Calculated properties

InAu2ZnAl (P3m1)
functional: SevenNet-0 (machine-learned potential)
elastic modulus C44: 7.27 GPa
Poisson's ratio νH in the Hill approximation: 0.449
polycrystalline longitudinal sound velocity: 3.109 km s⁻¹
polycrystalline transverse sound velocity: 0.946 km s⁻¹
Debye temperature (elastic): 118.4 K

ZrTiSe5S (Pm)
functional: r²SCAN+D3(BJ)
V/N: 22.3 A^3/atom

rock-salt CdS, +3% uniaxial strain along [001]
functional: mBEEF
computed direct band gap: 2.198 eV
experimental value: unstrained CdS (P63mc): band gap = 2.5 eV (298 K)

Cd4MgSe4Te (Imm2)
functional: r2SCAN
min. optical phonon freq. at Γ (imag. as negative): 32.68 1/cm

orthorhombic MgSiN2 (Pna2_1), -1.2% uniaxial strain along [100]
functional: PBEsol
remark: without LO-TO splitting
highest-frequency Γ mode without LO–TO splitting: 948 1/cm
experimental value: unstrained MgSiN2 (wurtzite-derived orthorhombic, Pna21): highest zone-centre phonon = 1026 cm⁻¹ (powder, Raman)

Ti2HgCl4 (C2/m)
functional: r2SCAN
remark: doubtful
harmonic mean of the directional hole effective masses: 1.466 m₀

In2Te5 (I4/m), -1.5% biaxial strain in the (001) plane
functional: r2SCAN
strain along the (001) plane normal: 0.445 %

LaIrH6 (R-3m), +1.2% biaxial strain in the (11-20) plane
functional: PBEsol
min. optical phonon freq. at Γ (imag. as negative): 67.69 1/cm
mean clamped-ion dielectric constant: 7.273
n_avg (long-wavelength limit, mean over directions): 2.697

AlCu (P6/mmm), -1.2% uniaxial strain along [1-100]
functional: EAM (force field)
remark: without LO-TO splitting
highest-frequency Γ mode without LO–TO splitting: 377 1/cm

SrGaB2S5O (P1)
functional: HSE06
E_f: -0.98 eV per atom

LiIn2AsTe2 (I-4m2)
functional: PET-OMAD-S (machine-learned potential)
E_f: -0.45 eV per atom

VMnGa (I4mm), -1.5% uniaxial strain along [001]
functional: HSE06
min. optical phonon freq. at Γ (imag. as negative): 199.6 1/cm

NaLiZnSnSe4 (Pc)
functional: PBEsol
min. optical phonon freq. at Γ (imag. as negative): 35.20 1/cm
mean clamped-ion dielectric constant: 5.830
n_avg (long-wavelength limit, mean over directions): 2.414

CsRbLi2Br4 (Amm2)
functional: MS1
V/N: 34.0 A^3/atom

HfRuCoAl (F-43m)
functional: HLE17
near-Fermi-level density of states (DOS, window half-width ≈ 0.2 eV): 0.143 states/eV per atom

Ta4CuAu2 (Cmmm)
functional: EAM (force field)
bulk modulus B0: 164 GPa

Ta2WMoC4 (Amm2)
functional: HSE06
near-Fermi-level density of states (DOS, window half-width ≈ 0.2 eV): 0.518 states/eV per atom

YScP (I4/mmm)
functional: PBEsol
computed E_gap: 0.00 eV

WAl (Cmcm)
functional: LDA
near-Fermi-level density of states (DOS, window half-width ≈ 0.2 eV): 0.607 states/eV per atom
average Fermi velocity: 4.009 10⁵ m/s

Ag4Ti2S2Te3Se (P1)
functional: PET-OMat-S (machine-learned potential)
E_f: -0.47 eV per atom

Cu2CrInO4 (C2/m)
functional: PBEsol
remark: not the ground state
maximum local spin moment: 2.561 μ_B

Cd6ZnSe7 (R3m)
functional: PBEsol
min. optical phonon freq. at Γ (imag. as negative): 19.15 1/cm
directionally averaged lattice thermal conductivity κL at 300 K: 4.811 W/(m K)
κL perpendicular to c at 300 K: 4.714 W/(m K)
κL along the c axis at 300 K: 5.003 W/(m K)
mean κ_lat of the monoisotopic crystal at T = 300 K: 4.914 W/(m K)

Hf2NiAg (Fm-3m)
functional: PBEsol
bulk modulus B0: 148 GPa

NaLiCuPS4 (I-4), +1.6% biaxial strain in the (001) plane, other dimensions held
functional: r2SCAN
computed direct band gap: 2.361 eV

MgVAsO2F8 (Cm), on the lattice of MgNbVO2F8
functional: HSE06+D3(BJ)
remark: without LO-TO splitting
highest-frequency Γ mode without LO–TO splitting: 1180 1/cm

V4CN (C2/m)
functional: HSE06
remark: doubtful: it includes the strain energy of another functional's geometry
E_f: -0.84 eV per atom

BaMg4Ga2Si (P4/mmm)
functional: HSE06
computed E_gap: 0.00 eV

Sc2ZnSb (Amm2)
functional: PBEsol
computed E_gap: 0.00 eV

KNa2BP2 (I4/mmm)
functional: r2SCAN
computed E_gap: 2.19 eV

Tl2Ga2S3Te (P3m1), at 1 GPa
functional: LDA
min. optical phonon freq. at Γ (imag. as negative): 18.63 1/cm

RhCuAl6 (Cmmm)
functional: PBEsol
Debye temperature (elastic): 400.8 K

In2Ga2Se3Te (R3m)
functional: r²SCAN+rVV10+SOC
E_f: -0.58 eV per atom